Relaxed structures from a DFT study of Cu on Ga's site in GaAs (F-43m)

They can include metastable forms and reference structures, such as a clean host or a free molecule. Learned potentials proposed many of the starting structures, and made any amorphous part.

A periodic cell (As27CuGa26, charge -2), relaxed in r2SCAN:
54
Lattice="-8.502 0 8.502 0 8.502 8.502 -8.502 8.502 0" pbc="T T T"
As -4.249 4.263 4.249
As -7.092 7.091 4.23
As -9.925 9.926 4.237
Ga -5.675 5.689 5.67
Ga -8.505 8.506 5.653
Ga -11.328 11.346 5.676
As -7.08 4.242 7.081
As -9.919 7.08 7.082
As -4.234 7.088 7.093
As -12.764 9.924 7.08
As -7.083 9.921 7.084
As -9.915 12.779 7.089
Ga -8.503 5.652 8.503
Ga -11.347 8.505 8.498
Ga -5.655 8.506 8.505
Ga -14.202 11.305 8.547
Ga -8.502 11.352 8.502
Cu -8.498 16.983 8.505
Ga -11.309 14.201 8.56
As -15.659 9.861 9.844
As -9.925 4.24 9.926
As -12.772 7.092 9.912
As -7.082 7.08 9.921
As -9.919 9.921 9.921
As -4.239 9.925 9.928
As -12.757 12.745 9.912
As -7.088 12.78 9.914
As -9.874 15.65 9.872
Ga -11.331 5.693 11.33
Ga -8.499 8.504 11.349
Ga -14.21 8.563 11.295
Ga -16.956 11.304 11.303
Ga -5.68 11.346 11.328
Ga -14.165 14.152 11.341
Ga -8.562 14.202 11.306
Ga -11.315 16.957 11.315
Ga -11.349 11.339 11.352
As -15.594 12.745 12.749
As -9.912 7.091 12.776
As -12.751 9.897 12.755
As -7.079 9.921 12.767
As -9.905 12.743 12.761
As -12.751 15.579 12.754
Ga -11.297 8.561 14.214
Ga -14.154 11.34 14.157
Ga -8.549 11.3 14.206
Ga -11.339 14.149 14.164
Ga -16.945 14.201 14.199
Ga -14.189 16.956 14.191
As -12.745 12.744 15.599
As -15.632 15.651 15.633
As -9.84 9.852 15.667
Ga -14.198 14.202 16.943
Ga -11.302 11.301 16.958

A periodic cell (As27CuGa26), relaxed in r2SCAN:
54
Lattice="-8.502 0 8.502 0 8.502 8.502 -8.502 8.502 0" pbc="T T T"
As -4.26 4.237 4.244
As -7.09 7.072 4.232
As -9.911 9.908 4.234
Ga -2.848 2.826 5.655
Ga -5.679 5.675 5.66
Ga -8.502 8.494 5.654
As -7.096 4.232 7.078
As -9.925 7.081 7.08
As -4.248 7.072 7.072
As -12.774 9.907 7.093
As -7.087 9.909 7.073
As -9.932 12.728 7.072
Ga -5.709 2.825 8.534
Ga -8.511 5.663 8.494
Ga -2.828 5.674 8.504
Ga -11.354 8.493 8.503
Ga -5.667 8.495 8.486
Cu -0.005 8.488 8.494
Ga -8.511 11.329 8.495
As -9.927 4.233 9.909
As -12.778 7.074 9.914
As -7.096 7.082 9.909
As -15.662 9.838 9.851
As -9.933 9.909 9.916
As -4.248 9.909 9.897
As -12.768 12.743 9.917
As -7.091 12.731 9.915
As -9.865 15.574 9.851
Ga -11.348 5.676 11.324
Ga -5.675 5.679 11.328
Ga -8.52 8.495 11.336
Ga -2.799 8.513 11.286
Ga -14.209 8.551 11.302
Ga -16.971 11.33 11.298
Ga -11.355 11.336 11.34
Ga -5.674 11.331 11.331
Ga -8.527 14.174 11.317
As -12.761 9.893 12.746
As -15.587 12.743 12.738
As -12.761 15.592 12.746
As -9.935 7.071 12.754
As -7.11 9.91 12.755
As -9.932 12.743 12.754
Ga -8.5 5.671 14.169
Ga -11.316 8.549 14.188
Ga -5.722 8.513 14.202
Ga -14.166 11.336 14.153
Ga -8.556 11.325 14.193
Ga -11.347 14.178 14.162
As -9.859 9.831 15.644
As -12.753 12.743 15.576
As -15.663 15.573 15.635
Ga -11.311 11.322 16.953
Ga -14.196 14.177 16.98

A periodic cell (As27CuGa26, net moment 2 μB), relaxed in r2SCAN:
54
Lattice="-8.502 0 8.502 0 8.502 8.502 -8.502 8.502 0" pbc="T T T"
Ga -2.835 0.013 2.832
Ga -5.675 2.856 2.828
Ga -8.518 5.703 2.828
Ga -8.49 11.306 2.815
As -4.251 4.255 4.252
As -7.081 7.088 4.257
As -9.92 9.918 4.261
Ga -5.67 0.012 5.667
Ga -2.829 2.858 5.672
Ga -11.332 5.661 5.672
Ga -5.674 5.669 5.673
Ga -8.501 8.503 5.672
As -7.091 4.227 7.085
As -9.915 7.077 7.088
As -4.256 7.09 7.081
As -12.742 9.918 7.084
As -7.087 9.923 7.088
As -9.912 12.774 7.091
Cu -8.502 0.009 8.501
Ga -14.177 5.703 8.489
Ga -8.503 5.654 8.502
Ga -2.821 5.71 8.508
Ga -11.33 8.503 8.504
Ga -5.673 8.503 8.502
Ga -14.19 11.306 8.509
Ga -8.5 11.353 8.504
As -9.917 4.227 9.914
As -12.745 7.088 9.923
As -7.089 7.077 9.916
As -15.613 9.827 9.894
As -9.914 9.923 9.917
As -4.259 9.919 9.919
As -12.754 12.744 9.918
As -7.088 12.775 9.916
As -9.886 15.641 9.901
Ga -11.33 5.669 11.332
Ga -5.673 5.663 11.33
Ga -14.167 8.527 11.338
Ga -8.502 8.504 11.333
Ga -11.335 11.34 11.338
As -9.922 7.091 12.75
As -7.084 9.92 12.746
As -12.751 9.92 12.754
As -15.587 12.745 12.752
As -9.916 12.746 12.755
As -12.753 15.568 12.753
Ga -8.49 5.709 14.181
Ga -11.33 8.537 14.177
Ga -14.168 11.34 14.171
Ga -8.53 11.304 14.187
As -9.881 9.831 15.625
As -12.749 12.745 15.59
As -15.605 15.64 15.619
Ga -11.319 11.304 16.981

A periodic cell (As27CuGa26, charge -1, net moment 1 μB), relaxed in r2SCAN:
54
Lattice="-8.502 0 8.502 0 8.502 8.502 -8.502 8.502 0" pbc="T T T"
Cu -8.497 8.493 0.004
Ga -5.67 2.84 2.833
As -4.251 4.257 4.249
As -7.087 7.09 4.238
As -9.913 9.924 4.241
Ga -2.836 2.84 5.666
Ga -5.673 5.686 5.669
Ga -8.501 8.504 5.659
As -7.083 4.245 7.085
As -9.917 7.085 7.086
As -4.24 7.088 7.086
As -12.762 9.922 7.091
As -7.081 9.92 7.082
As -9.92 12.754 7.084
Ga -8.502 5.662 8.503
Ga -11.343 8.503 8.503
Ga -5.66 8.504 8.501
Ga -14.2 11.322 8.542
Ga -8.502 11.341 8.502
Ga -11.319 14.188 8.527
As -9.92 4.244 9.923
As -12.766 7.091 9.918
As -7.083 7.085 9.92
As -15.65 9.859 9.858
As -9.921 9.919 9.923
As -4.241 9.922 9.915
As -12.756 12.749 9.919
As -7.085 12.756 9.919
As -9.864 15.605 9.864
Ga -11.334 5.688 11.331
Ga -8.503 8.502 11.344
Ga -14.201 8.558 11.306
Ga -16.961 11.323 11.307
Ga -11.346 11.339 11.349
Ga -14.167 14.169 11.338
Ga -8.532 14.187 11.32
Ga -11.302 16.998 11.303
As -9.918 7.089 12.766
As -12.75 9.901 12.756
As -7.09 9.922 12.763
As -15.585 12.75 12.75
As -9.915 12.748 12.761
As -12.751 15.59 12.755
Ga -11.303 8.556 14.203
Ga -14.156 11.339 14.16
Ga -8.543 11.32 14.203
Ga -16.977 14.187 14.185
Ga -11.337 14.166 14.169
Ga -14.203 16.998 14.202
As -12.745 12.748 15.591
As -15.643 15.605 15.64
As -9.849 9.852 15.654
Ga -11.302 11.318 16.963
Ga -14.187 14.188 16.975

A periodic cell (As27CuGa26, charge +2), relaxed in r2SCAN:
54
Lattice="-8.502 0 8.502 0 8.502 8.502 -8.502 8.502 0" pbc="T T T"
Ga -5.678 2.874 2.829
Ga -8.497 5.721 2.834
Ga -8.514 11.304 2.822
Ga -2.854 0.035 2.85
As -4.248 4.249 4.252
As -7.076 7.086 4.272
As -9.923 9.91 4.276
Ga -5.651 0.033 5.646
Ga -2.827 2.874 5.674
Ga -11.328 5.662 5.676
Ga -5.673 5.662 5.672
Ga -8.501 8.506 5.684
Ga -5.678 11.345 5.679
As -7.099 4.216 7.091
As -9.913 7.065 7.088
As -4.275 7.09 7.078
As -12.728 9.907 7.082
As -7.091 9.92 7.092
As -9.907 12.777 7.095
Cu -8.501 0.021 8.502
Ga -5.679 2.803 8.48
Ga -14.17 5.724 8.51
Ga -8.505 5.658 8.503
Ga -2.828 5.73 8.48
Ga -11.317 8.505 8.503
Ga -5.685 8.509 8.506
Ga -2.827 11.304 8.502
Ga -8.497 11.361 8.505
As -9.913 4.214 9.91
As -12.728 7.086 9.927
As -7.092 7.068 9.913
As -15.594 9.791 9.914
As -9.91 9.92 9.911
As -4.272 9.912 9.924
As -12.752 12.738 9.919
As -7.089 12.78 9.912
As -9.894 15.654 9.91
Ga -11.33 5.665 11.334
Ga -5.682 5.664 11.322
Ga -8.5 8.508 11.321
Ga -11.324 11.345 11.324
Ga -14.145 8.516 11.36
As -9.926 7.092 12.737
As -7.082 9.912 12.735
As -9.917 12.739 12.749
As -12.751 9.931 12.753
As -15.588 12.738 12.756
As -12.753 15.545 12.751
Ga -8.513 5.729 14.174
Ga -11.352 8.53 14.158
Ga -8.512 11.303 14.179
As -9.895 9.794 15.611
As -12.752 12.736 15.588
As -15.596 15.655 15.613

A periodic cell (As27CuGa26, charge +1, net moment 1 μB), relaxed in r2SCAN:
54
Lattice="-8.502 0 8.502 0 8.502 8.502 -8.502 8.502 0" pbc="T T T"
Ga -2.84 0.021 2.818
Ga -2.841 5.664 2.824
As -4.261 4.238 4.243
As -7.089 7.073 4.248
As -9.925 9.904 4.252
Ga -2.842 2.85 5.66
Ga -5.681 5.664 5.663
Ga -8.508 8.495 5.665
Ga -5.676 11.334 5.661
As -7.101 4.216 7.078
As -9.925 7.068 7.08
As -4.266 7.077 7.072
As -12.753 9.904 7.08
As -7.096 9.91 7.079
As -9.924 12.752 7.08
Ga -5.696 2.808 8.5
Ga -8.513 5.653 8.493
Ga -2.831 5.701 8.492
Ga -11.34 8.496 8.498
Ga -5.683 8.496 8.491
Cu -0.008 8.503 8.494
Ga -8.51 11.342 8.495
As -9.925 4.216 9.905
As -12.755 7.073 9.916
As -7.101 7.068 9.906
As -15.626 9.808 9.884
As -9.926 9.91 9.909
As -4.267 9.906 9.905
As -12.764 12.734 9.914
As -7.097 12.754 9.908
As -9.889 15.617 9.887
Ga -5.684 5.666 11.32
Ga -14.177 8.524 11.332
Ga -8.514 8.497 11.323
Ga -17.002 11.31 11.31
Ga -11.344 11.335 11.329
Ga -5.683 11.351 11.323
Ga -8.52 14.195 11.324
As -9.933 7.076 12.741
As -12.76 9.908 12.746
As -7.101 9.908 12.739
As -15.592 12.734 12.743
As -9.931 12.736 12.747
As -12.763 15.561 12.744
Ga -8.507 5.7 14.17
Ga -11.339 8.533 14.168
Ga -5.686 8.524 14.165
Ga -8.542 11.308 14.18
Ga -11.343 14.166 14.166
As -9.885 9.809 15.62
As -12.758 12.734 15.577
As -15.621 15.616 15.616
Ga -11.327 11.308 16.972
Ga -14.186 14.197 16.991

A periodic cell (As64CuGa63), relaxed in r2SCAN:
128
Lattice="-11.336 0 11.336 0 11.336 11.336 -11.336 11.336 0" pbc="T T T"
Ga -2.774 0.01 2.776
As -4.248 4.244 4.247
As -9.913 9.92 4.235
As -12.731 12.756 4.233
As -7.086 7.082 4.25
Ga -5.669 0.01 5.667
Ga -2.826 2.831 5.657
Ga -11.342 5.672 5.67
Ga -5.669 5.67 5.667
Ga -14.166 8.511 5.663
Ga -8.508 8.513 5.661
Ga -11.326 11.334 5.655
As -7.089 4.245 7.088
As -9.92 7.084 7.083
As -4.252 7.081 7.084
As -12.75 9.923 7.082
As -7.08 9.917 7.08
As -15.588 12.748 7.085
As -9.915 12.754 7.08
As -12.752 15.582 7.077
Ga -5.682 2.83 8.511
Ga -14.173 5.678 8.499
Ga -8.51 5.669 8.508
Ga -2.837 5.663 8.499
Ga -17.011 8.512 8.507
Ga -11.336 8.505 8.5
Ga -5.66 8.513 8.506
Ga -14.169 11.335 8.504
Ga -8.497 11.338 8.496
Ga -11.332 14.171 8.497
Ga -8.563 0.009 8.558
As -9.924 4.238 9.922
As -12.752 7.089 9.92
As -7.084 7.084 9.919
As -15.591 9.924 9.923
As -9.918 9.921 9.917
As -4.233 9.921 9.912
As -18.442 12.754 9.941
As -12.753 12.755 9.919
As -7.08 12.753 9.915
As -15.596 15.581 9.92
As -9.916 15.588 9.915
As -12.76 18.41 9.911
Cu -11.335 0.019 11.336
Ga -17.003 5.672 11.33
Ga -11.336 5.667 11.336
Ga -5.669 5.673 11.34
Ga -14.173 8.505 11.336
Ga -8.5 8.506 11.335
Ga -17.02 11.333 11.346
Ga -11.337 11.338 11.335
Ga -5.653 11.333 11.325
Ga -14.175 14.171 11.34
Ga -8.498 14.171 11.331
Ga -11.337 17.012 11.335
Ga -14.145 19.857 11.347
Ga -19.873 14.164 11.385
As -12.748 4.238 12.75
As -7.082 9.924 12.749
As -21.313 12.693 12.703
As -4.231 12.754 12.731
As -12.679 21.259 12.683
As -15.59 7.084 12.752
As -9.92 7.09 12.752
As -18.442 9.922 12.758
As -12.755 9.921 12.754
As -15.593 12.753 12.757
As -9.92 12.755 12.752
As -18.425 15.592 12.757
As -12.757 15.588 12.756
As -7.078 15.582 12.75
As -15.587 18.423 12.752
As -9.915 18.411 12.758
Ga -19.866 11.391 14.145
Ga -22.62 14.167 14.14
Ga -11.351 19.854 14.149
Ga -14.164 5.67 14.162
Ga -8.498 5.681 14.173
Ga -17.015 8.514 14.163
Ga -11.337 8.506 14.171
Ga -5.662 8.514 14.165
Ga -14.177 11.338 14.175
Ga -8.505 11.335 14.167
Ga -17.012 14.176 14.176
Ga -11.341 14.171 14.174
Ga -5.656 14.167 14.159
Ga -14.174 17.012 14.174
Ga -8.502 17 14.17
As -12.753 7.083 15.587
As -15.593 9.916 15.59
As -9.923 9.924 15.589
As -18.42 12.749 15.588
As -7.086 12.748 15.585
As -12.758 12.753 15.591
As -21.25 15.595 15.586
As -15.59 15.589 15.59
As -9.922 15.583 15.593
As -18.417 18.434 15.589
As -12.753 18.421 15.589
As -15.564 21.264 15.565
Ga -11.332 5.673 17.002
Ga -14.167 8.512 17.009
Ga -8.506 8.512 17.008
Ga -11.347 11.333 17.017
Ga -17.004 11.351 17.004
Ga -19.831 14.177 16.997
Ga -14.176 14.176 17.012
Ga -8.512 14.167 17.013
Ga -17.004 17.015 17.004
As -12.761 9.919 18.435
As -15.587 12.748 18.42
As -9.942 12.756 18.438
As -18.417 15.589 18.419
As -12.757 15.594 18.422
As -21.255 18.421 18.418
As -15.589 18.433 18.42
As -18.444 21.263 18.442
Ga -16.995 14.175 19.833
Ga -19.834 17.012 19.834
Ga -14.142 11.39 19.863
Ga -11.388 14.165 19.868
Ga -22.66 19.853 19.856
As -12.695 12.69 21.307
As -15.583 15.591 21.253
As -18.422 18.423 21.256
As -21.333 21.259 21.322
Ga -14.134 14.162 22.622
Ga -19.866 19.857 22.658

A periodic cell (As64CuGa63, charge -1, net moment 1 μB), relaxed in r2SCAN:
128
Lattice="-11.336 0 11.336 0 11.336 11.336 -11.336 11.336 0" pbc="T T T"
As -4.249 4.25 4.248
As -7.086 7.087 4.25
As -9.918 9.923 4.232
As -12.74 12.757 4.232
Ga -5.668 0 5.668
Ga -5.669 5.67 5.667
Ga -14.169 8.504 5.663
Ga -8.51 8.514 5.659
Ga -11.332 11.334 5.651
Ga -14.162 14.164 5.657
As -7.088 4.25 7.087
As -9.919 7.085 7.082
As -4.251 7.086 7.085
As -12.751 9.923 7.082
As -7.081 9.92 7.081
As -15.589 12.753 7.084
As -9.919 12.753 7.08
As -12.753 15.587 7.079
Ga -8.511 5.664 8.51
Ga -17.009 8.504 8.504
Ga -11.337 8.502 8.499
Ga -5.659 8.514 8.509
Ga -14.171 11.335 8.501
Ga -8.498 11.339 8.497
Ga -17.017 14.163 8.511
Ga -11.333 14.172 8.498
Ga -14.168 17.004 8.504
As -9.922 4.237 9.922
As -12.751 7.086 9.921
As -7.083 7.085 9.918
As -15.59 9.923 9.921
As -9.918 9.921 9.918
As -4.232 9.922 9.917
As -18.442 12.755 9.932
As -12.753 12.755 9.918
As -7.08 12.753 9.919
As -15.593 15.586 9.919
As -9.918 15.59 9.918
As -12.757 18.422 9.914
Cu -11.334 0.015 11.337
Ga -11.336 5.657 11.337
Ga -14.173 8.502 11.335
Ga -8.5 8.502 11.337
Ga -17.021 11.334 11.341
Ga -11.336 11.337 11.336
Ga -5.651 11.334 11.332
Ga -14.174 14.172 11.339
Ga -8.498 14.172 11.333
Ga -17.005 17.006 11.343
Ga -11.336 17.016 11.336
Ga -19.871 14.153 11.384
Ga -14.143 19.858 11.36
As -21.31 12.7 12.702
As -4.231 12.755 12.741
As -12.685 21.275 12.688
As -12.75 4.236 12.751
As -15.59 7.085 12.754
As -9.92 7.086 12.752
As -18.442 9.924 12.755
As -12.754 9.921 12.755
As -7.081 9.923 12.751
As -15.592 12.753 12.754
As -9.919 12.756 12.754
As -18.423 15.591 12.753
As -12.755 15.59 12.754
As -7.079 15.587 12.753
As -15.586 18.423 12.751
As -9.916 18.423 12.756
Ga -19.868 11.389 14.142
Ga -22.622 14.155 14.14
Ga -11.362 19.857 14.146
Ga -14.12 22.66 14.122
Ga -14.162 5.664 14.161
Ga -17.015 8.514 14.161
Ga -11.335 8.502 14.173
Ga -5.662 8.505 14.168
Ga -14.175 11.339 14.175
Ga -8.501 11.335 14.171
Ga -17.011 14.173 14.175
Ga -11.34 14.172 14.174
Ga -5.657 14.163 14.16
Ga -19.834 17.007 14.173
Ga -14.173 17.01 14.174
Ga -8.506 17.005 14.167
As -12.754 7.085 15.589
As -15.592 9.92 15.591
As -9.921 9.922 15.591
As -18.421 12.749 15.587
As -12.753 12.753 15.592
As -7.084 12.753 15.588
As -21.254 15.592 15.587
As -15.587 15.587 15.588
As -9.919 15.587 15.593
As -18.419 18.428 15.589
As -12.751 18.422 15.588
As -15.572 21.261 15.573
Ga -14.163 8.514 17.012
Ga -8.503 8.504 17.009
Ga -11.34 11.334 17.021
Ga -17.004 11.351 17.004
Ga -19.833 14.173 16.997
Ga -14.174 14.173 17.012
Ga -8.511 14.164 17.015
Ga -22.664 17.006 17.003
Ga -17.003 17.007 17.005
Ga -11.345 17.005 17.005
As -12.756 9.922 18.439
As -15.585 12.748 18.422
As -9.932 12.756 18.44
As -18.419 15.587 18.422
As -12.752 15.591 18.423
As -21.257 18.422 18.421
As -15.587 18.427 18.421
As -18.435 21.261 18.436
Ga -16.995 14.173 19.835
Ga -19.834 17.01 19.835
Ga -14.172 17.005 19.836
Ga -14.139 11.387 19.868
Ga -11.385 14.153 19.87
Ga -22.647 19.856 19.862
Ga -19.888 22.659 19.886
As -12.697 12.698 21.307
As -15.584 15.59 21.257
As -18.421 18.423 21.258
As -21.324 21.275 21.319
Ga -14.136 14.151 22.624
Ga -19.866 19.859 22.646
Ga -17.003 17.005 22.664

A periodic cell (As64CuGa63, charge +1, net moment 1 μB), relaxed in r2SCAN:
128
Lattice="-11.336 0 11.336 0 11.336 11.336 -11.336 11.336 0" pbc="T T T"
Ga -2.814 0.009 2.811
Ga -5.668 2.839 2.828
Ga -8.506 5.678 2.832
Ga -11.346 8.541 2.817
As -4.251 4.245 4.248
As -7.085 7.083 4.252
As -9.91 9.92 4.254
As -12.745 12.748 4.251
Ga -5.671 0.018 5.666
Ga -8.509 2.839 5.668
Ga -2.832 2.84 5.667
Ga -11.341 5.673 5.668
Ga -5.67 5.673 5.667
Ga -14.169 8.509 5.667
Ga -8.503 8.504 5.672
Ga -11.329 11.335 5.67
As -7.089 4.245 7.086
As -9.922 7.077 7.088
As -4.253 7.084 7.084
As -12.752 9.916 7.086
As -7.085 9.917 7.084
As -15.585 12.749 7.087
As -9.916 12.757 7.086
As -12.753 15.588 7.085
Ga -8.527 0.009 8.522
Ga -5.671 2.84 8.504
Ga -14.172 5.668 8.502
Ga -8.511 5.661 8.507
Ga -2.833 5.68 8.503
Ga -17.006 8.509 8.504
Ga -11.337 8.501 8.504
Ga -5.67 8.507 8.502
Ga -14.168 11.336 8.505
Ga -8.502 11.339 8.501
Ga -11.334 14.177 8.502
As -9.931 4.224 9.924
As -12.754 7.08 9.919
As -7.09 7.079 9.92
As -15.587 9.916 9.92
As -9.921 9.918 9.918
As -4.251 9.927 9.909
As -18.422 12.747 9.927
As -12.754 12.756 9.918
As -7.089 12.757 9.915
As -15.588 15.588 9.92
As -9.918 15.594 9.916
As -12.751 18.432 9.92
Cu -11.342 0.039 11.331
Ga -17.005 5.673 11.334
Ga -11.338 5.662 11.335
Ga -5.67 5.673 11.332
Ga -19.859 8.543 11.329
Ga -14.169 8.502 11.336
Ga -8.508 8.503 11.334
Ga -2.809 8.55 11.339
Ga -17.003 11.335 11.344
Ga -11.337 11.341 11.335
Ga -5.672 11.337 11.328
Ga -14.17 14.177 11.338
Ga -8.504 14.177 11.333
Ga -11.335 17.019 11.338
Ga -19.868 14.138 11.356
As -12.748 4.224 12.743
As -7.09 9.918 12.748
As -21.284 12.659 12.728
As -4.249 12.749 12.741
As -15.582 18.432 12.749
As -12.699 21.306 12.713
As -15.584 7.077 12.751
As -9.923 7.08 12.75
As -18.42 9.921 12.763
As -12.754 9.918 12.751
As -15.587 12.757 12.756
As -9.922 12.757 12.751
As -18.43 15.575 12.753
As -12.757 15.594 12.755
As -7.085 15.589 12.751
As -9.919 18.431 12.754
Ga -22.65 14.139 14.143
Ga -14.165 5.661 14.162
Ga -8.507 5.668 14.166
Ga -17.002 8.504 14.17
Ga -11.338 8.503 14.165
Ga -5.672 8.511 14.164
Ga -14.172 11.339 14.17
Ga -8.508 11.337 14.164
Ga -19.835 11.367 14.175
Ga -17.006 14.175 14.172
Ga -11.34 14.178 14.169
Ga -14.172 17.019 14.169
As -12.752 7.079 15.582
As -15.589 9.917 15.587
As -9.924 9.918 15.583
As -7.09 12.749 15.582
As -18.41 12.754 15.598
As -12.758 12.757 15.583
As -21.256 15.577 15.58
As -15.589 15.592 15.587
As -9.921 15.589 15.587
As -18.426 18.421 15.583
As -12.753 18.428 15.583
As -15.583 21.253 15.58
Ga -11.338 5.674 17.003
Ga -14.171 8.507 17.002
Ga -8.508 8.511 17.001
Ga -17.004 11.341 17.004
Ga -11.344 11.338 17.001
Ga -19.836 14.175 17.002
Ga -14.174 14.176 17.004
Ga -17.007 17.015 17.002
As -12.764 9.926 18.421
As -15.601 12.756 18.407
As -9.931 12.75 18.423
As -18.421 15.592 18.419
As -12.756 15.582 18.422
As -21.259 18.431 18.426
As -15.587 18.421 18.421
As -18.429 21.253 18.425
Ga -14.173 11.38 19.834
Ga -17.005 14.176 19.835
Ga -19.839 17.019 19.837
Ga -11.331 8.549 19.86
Ga -11.374 14.144 19.858
As -12.722 12.668 21.284
As -15.585 15.58 21.253
As -18.426 18.429 21.256
As -21.299 21.306 21.307
Ga -14.148 14.143 22.637

A periodic cell (As64CuGa63, charge -2), relaxed in r2SCAN:
128
Lattice="-11.336 0 11.336 0 11.336 11.336 -11.336 11.336 0" pbc="T T T"
Cu -0.002 0.001 0
As -4.251 4.252 4.249
As -7.09 7.091 4.247
As -9.926 9.924 4.224
As -12.752 12.749 4.224
Ga -11.34 11.336 5.645
Ga -5.67 5.673 5.667
Ga -8.518 8.518 5.653
Ga -14.158 14.158 5.654
As -7.087 4.251 7.086
As -9.916 7.086 7.084
As -4.249 7.09 7.088
As -12.756 9.918 7.077
As -7.087 9.916 7.085
As -15.59 12.758 7.082
As -9.922 12.752 7.077
As -12.759 15.589 7.084
Ga -8.516 5.657 8.514
Ga -11.342 8.499 8.499
Ga -5.656 8.517 8.516
Ga -14.176 11.332 8.497
Ga -8.501 11.342 8.499
Ga -17.018 14.159 8.514
Ga -11.333 14.174 8.498
Ga -14.157 17.021 8.516
As -9.923 4.227 9.921
As -12.754 7.077 9.918
As -7.085 7.085 9.915
As -15.595 9.918 9.917
As -9.919 9.917 9.918
As -4.228 9.923 9.924
As -18.447 12.75 9.92
As -12.757 12.755 9.916
As -7.079 12.752 9.921
As -15.588 15.589 9.914
As -9.92 15.594 9.919
As -12.749 18.449 9.924
Ga -11.337 5.646 11.336
Ga -14.174 8.499 11.331
Ga -8.5 8.498 11.341
Ga -17.027 11.337 11.333
Ga -11.337 11.337 11.336
Ga -5.648 11.335 11.339
Ga -14.175 14.174 11.339
Ga -8.5 14.174 11.332
Ga -17.005 17.004 11.343
Ga -11.338 17.026 11.336
Ga -19.874 14.136 11.389
Ga -14.138 19.872 11.393
As -12.751 4.227 12.75
As -18.447 9.924 12.747
As -21.314 12.692 12.692
As -18.42 15.586 12.745
As -15.589 18.418 12.748
As -9.926 18.449 12.747
As -12.692 21.312 12.691
As -15.589 7.086 12.756
As -9.919 7.076 12.754
As -12.755 9.917 12.754
As -7.079 9.917 12.755
As -4.226 12.749 12.751
As -15.595 12.752 12.751
As -9.917 12.755 12.755
As -12.754 15.594 12.753
As -7.086 15.589 12.757
Ga -19.874 11.392 14.135
Ga -22.619 14.135 14.134
Ga -11.395 19.872 14.137
Ga -14.135 22.614 14.133
Ga -14.158 5.657 14.157
Ga -17.02 8.518 14.155
Ga -11.332 8.498 14.173
Ga -14.174 11.341 14.173
Ga -8.499 11.332 14.175
Ga -17.014 14.173 14.174
Ga -11.341 14.174 14.174
Ga -5.656 14.158 14.157
Ga -19.835 16.992 14.174
Ga -14.177 17.009 14.176
Ga -8.518 17.022 14.155
Ga -16.996 19.831 14.177
As -12.757 7.085 15.588
As -15.587 9.915 15.586
As -9.918 9.917 15.595
As -18.42 12.747 15.588
As -12.752 12.752 15.594
As -7.084 12.757 15.588
As -21.264 15.586 15.588
As -15.588 15.583 15.588
As -9.915 15.589 15.586
As -18.423 18.418 15.586
As -12.75 18.418 15.588
As -15.587 21.261 15.586
Ga -14.157 8.517 17.018
Ga -17.005 11.341 17.004
Ga -11.334 11.335 17.026
Ga -19.835 14.174 16.995
Ga -14.175 14.172 17.014
Ga -8.516 14.158 17.017
Ga -22.665 17.004 17.004
Ga -17.005 17.001 17.004
Ga -11.344 17.004 17.004
Ga -19.833 19.831 17.014
Ga -14.177 19.831 16.995
Ga -17.005 22.663 17.004
As -12.749 9.923 18.446
As -15.59 12.746 18.419
As -9.922 12.75 18.447
As -18.422 15.583 18.421
As -12.747 15.587 18.419
As -21.261 18.419 18.421
As -15.587 18.418 18.422
As -18.422 21.261 18.422
Ga -16.996 14.173 19.835
Ga -19.833 17.011 19.832
Ga -14.175 16.992 19.834
Ga -17.013 19.831 19.832
Ga -14.137 11.39 19.873
Ga -11.391 14.135 19.873
Ga -22.616 19.873 19.872
Ga -19.875 22.615 19.874
As -12.694 12.692 21.313
As -15.589 15.586 21.263
As -18.421 18.419 21.259
As -21.317 21.314 21.317
Ga -14.135 14.134 22.618
Ga -19.872 19.873 22.615
Ga -17.005 17.004 22.665

A periodic cell (As27CuGa26, charge +1, net moment 1 μB), relaxed in HSE06:
54
Lattice="-8.502 0 8.502 0 8.502 8.502 -8.502 8.502 0" pbc="T T T"
Ga -2.843 0.035 2.823
Ga 0 2.807 2.807
Ga -8.514 5.69 2.826
Ga -2.837 5.659 2.822
As -4.261 4.24 4.242
As -7.085 7.072 4.249
As -9.921 9.908 4.255
Ga -5.682 0.035 5.658
Ga -2.842 2.85 5.661
Ga -5.682 5.659 5.666
Ga -8.505 8.492 5.665
Ga -5.677 11.335 5.663
As -7.106 4.213 7.076
As -9.922 7.069 7.082
As -4.265 7.078 7.066
As -12.751 9.906 7.083
As -7.096 9.911 7.08
As -9.924 12.754 7.079
Ga -5.698 2.807 8.497
Ga -8.512 5.65 8.494
Ga -14.184 5.692 8.495
Ga -2.833 5.701 8.486
Ga -11.34 8.492 8.501
Ga -5.681 8.494 8.489
Ga -8.509 11.342 8.495
As -9.927 4.212 9.902
As -12.756 7.072 9.921
As -7.101 7.071 9.905
As -15.614 9.805 9.896
As -9.925 9.911 9.909
As -4.267 9.91 9.899
As -12.765 12.734 9.912
As -7.095 12.754 9.911
As -9.901 15.609 9.903
Ga -5.686 5.666 11.319
Ga -14.169 8.518 11.34
Ga -8.517 8.494 11.325
Ga -11.342 11.335 11.327
Ga -5.681 11.348 11.324
As -9.938 7.077 12.742
As -12.761 9.916 12.746
As -7.106 9.912 12.738
As -15.594 12.735 12.743
As -9.93 12.739 12.746
As -12.763 15.561 12.744
Ga -8.513 5.699 14.168
Ga -11.345 8.533 14.162
Ga -8.548 11.308 14.181
Ga -11.341 14.167 14.168
As -9.896 9.807 15.608
As -12.76 12.737 15.578
As -15.606 15.609 15.604
Cu -8.511 8.507 16.996
Ga -11.325 11.307 16.966
